With optPBE-vdW, we obtain for V5CrRu4 (P4/mmm, #123) a volume of 13.4 Å³/atom.
Calculations on Ti3Pd3Ge2Si (Imm2, #44) with DFT (r2SCAN) yield a volume of 17.1 Å³/atom.
Calculations on ordered Cd0.8Mg0.2S0.2Te0.8 (Cm, #8) with DFT-PBEsol yield a volume of 31.8 Å³/atom.
Calculations on Al5InN6 (P2/m) with PET-MAD-S 1.6 (machine-learned potential) yield a volume of 9.0 Å³/atom.
Calculations on copper germanium sulfide (Cm, #8) (Cm ordering) with DFT-PBEsol yield a volume of 18.2 Å³/atom.
With EAM (force field), we obtain for MgTiNi4 (F-43m) a volume of 13.9 Å³/atom.
Calculations on Ag4WO5 (I4/m, #87) with PET-OMAD-S (machine-learned potential) yield a volume of 13.4 Å³/atom.
Calculations on Bi5Sb3O14 (P-1) with SevenNet-l3i5+D3(BJ) (machine-learned potential) yield a volume of 15.3 Å³/atom.
With mBEEF, we obtain for calcium hydride (Fm-3m, #225) (under biaxial strain of -1% in the (001) plane) a volume of 13.8 Å³/atom. Experimentally, unstrained CaH2 (Pnma) has a volume of 12.25 Å³/atom (150 K, diffraction).
With DFT-PBEsol, we obtain for ordered InP0.4As0.6 (I-4m2, #119) (under biaxial strain of -0.8% in the (110) plane) a volume of 26.9 Å³/atom.
Calculations on Ni12AlP3 (P4/mmm, #123) (under biaxial strain of -0.8% in the (100) plane) with DFT-PBEsol yield a volume of 10.3 Å³/atom.
With PET-OMat-S (machine-learned potential), we obtain for V5Mn3 (P4/mmm) a volume of 12.2 Å³/atom.
Calculations on LuAl2GaN4 (Cmmm) with revTPSS yield a volume of 9.8 Å³/atom.
With r2SCAN+D3(BJ), we obtain for NbPt2SSe5 (P3m1) a volume of 21.4 Å³/atom.
With hybrid DFT (HSE06), we obtain for Ta6W5Nb (Immm, #71) (under biaxial strain of -1% in the (001) plane) a volume of 16.8 Å³/atom.
With PET-OMAD-S (machine-learned potential), we obtain for Cd7STe6 (R3m, #160) (under biaxial strain of -0.5% in the (0001) plane) a volume of 32.6 Å³/atom.
Calculations on AgAu2Fe4 (Cmmm, #65) with DFT-PBEsol yield a volume of 14.1 Å³/atom.
With hybrid DFT (HSE06), we obtain for Zr2Fe2Cu (C2/c, #15) a volume of 15.4 Å³/atom.
With DFT-PBEsol, we obtain for ordered TiFeRhIn0.5Al0.5 (P-4m2, #115) a volume of 13.6 Å³/atom.
Calculations on BaGa2Se2Te2 (Cccm) with DFT (r2SCAN) yield a volume of 33.1 Å³/atom.
Calculations on SrCa2Pt9 (R-3m, #166) with MACE-MPA-0 (machine-learned potential) yield a volume of 19.0 Å³/atom.
Calculations on AlGaS3 (Pmm2, #25) with DFT (r2SCAN) yield a volume of 21.9 Å³/atom.
Calculations on Ba2CoCuN (P4/mmm, #123) with DFT-PBEsol yield a volume of 21.9 Å³/atom.
Calculations on tin monoxide (Cmce, #64) (at 6 GPa) with r2SCAN+D3(BJ) yield a volume of 15.4 Å³/atom. In experiments on SnO (P4/nmm) at ambient pressure, the volume is 17.46 Å³/atom (diffraction).